Simulation summary

BaSnO3 in Pnma; rigid-ion Morse (force field) (remark: doubtful: it relaxed to a cell whose proportions differ from the given one's by over 8%); atomic volume 18 A^3/atom; vs expt.: BaSnO3 (Pm-3m): volume 13.87 Å³/atom (diffraction)
Sc3N2 in P-3m1, biaxial ε∥ = +1%, (0001) plane; PET-OMat-S (machine-learned potential); atomic volume 15 A^3/atom